crystal; symmetry; case; method; calculated maximum gap around the Fermi energy [eV]; calculated energy gap between occupied and unoccupied states [eV]; experiment
Sc2AlN3; P21/m; neutral O interstitial, 24-atom cell; PBEsol0; 2.252; 2.252; -
Ge2SnSiO8; Immm; neutral O vacancy (next to 2 Ge and 1 Sn), 36-atom cell; HSE06@PBE; 3.028; 3.028; -
AlGaO3; R-3; Al_Ga (q = 0) defect, 40 atoms/cell; HSE06; 6.052; 6.052; AlGaO3 (alloy, R-3c): band gap = 6.45 eV (film, XPS energy-loss onset)
ordered Mg0.75Zn0.25O; R-3m; v_Zn (q = 0) defect, 32 atoms/cell; LDA; 3.924; 0.000; -